I4LiNa3 (R-3m, no. 166) by PBE0+D3(BJ)-ATM → calculated electronic band gap 5.36 eV
Ba2O6SnTi (Fm-3m, no. 225), under biaxial strain of +2% in the (001) plane by PBE0 → calculated E_g (direct) 4.708 eV
cryolite-type F6LuNa3 (P21/c, no. 14) by PBEsol → cell volume per atom 14.0 Å3/atom
GaB4P5 (Cm), +1.2% biaxial strain in the (001) plane by GFN1-xTB (tight binding) → electron effective mass 0.10 m_0
GdKO6Sn2 (P4/mmm, no. 123) by PBEsol → net magnetization 0.70 μB/atom
ClH2LiO (Cmcm, no. 63) by PBE+D3 (remark: doubtful) → m_h* (harmonic average over directions) 1.678 m_0
FeMnNi9Pd (Amm2, no. 38) by r²SCAN → electronic density of states near the Fermi level (within about 0.4 eV) 0.816 states/eV per atom, spin polarisation in the vicinity of the Fermi level -61.10 %, maximum atom-resolved spin moment 3.591 μ_B
AlBiO3 (R3m, no. 160) by PBE0@PBE → calculated electronic band gap 4.76 eV
MoO9W2 (P-3m1, no. 164), under biaxial strain of +1.2% in the (11-20) plane by HSE06@PBE → calculated electronic band gap 1.95 eV
FeNi (R-3m, no. 166) by MS2 (remark: doubtful: it includes the strain energy of another functional's geometry) → heat of formation 0.06 eV/atom
MoS2, sheet, on the lattice of MoSe2 by LDA → IP 5.74 eV
CrLaO6Te (P-31m, no. 162) by r²SCAN → net magnetization 0.26 μB/atom
Ti4CN3 (Cmmm), +0.5% biaxial strain in the (100) plane by SevenNet-l3i5 (machine-learned potential) → cell volume per atom 9.8 Å3/atom
cuprite (cuprous oxide), -1.5% [001] uniaxial strain by LDA+U (remark: without LO-TO splitting) → top zone-centre optical mode 686 1/cm; vs experiment: unstrained Cu2O (cuprite, Pn-3m): highest zone-centre phonon 605 cm⁻¹ (single crystal, infrared reflectance with Kramers-Kronig transformation)
Cu2MgSe2 (P-4m2, no. 115), uniaxially strained by +1% along [100], zero transverse strain by rSCAN → strain energy per atom 0.577 meV per atom, uniaxial normal stress (compression negative) 0.940 GPa
Ta3Ga (Pm-3n) by PET-OMat-S (machine-learned potential) → G_H 44.79 GPa, isotropic Young's modulus in the Voigt–Reuss–Hill (VRH) scheme 123.8 GPa, c11 242.2 GPa, c12 141.7 GPa, c44 41.48 GPa, Poisson's ratio ν_H in the Hill approximation 0.382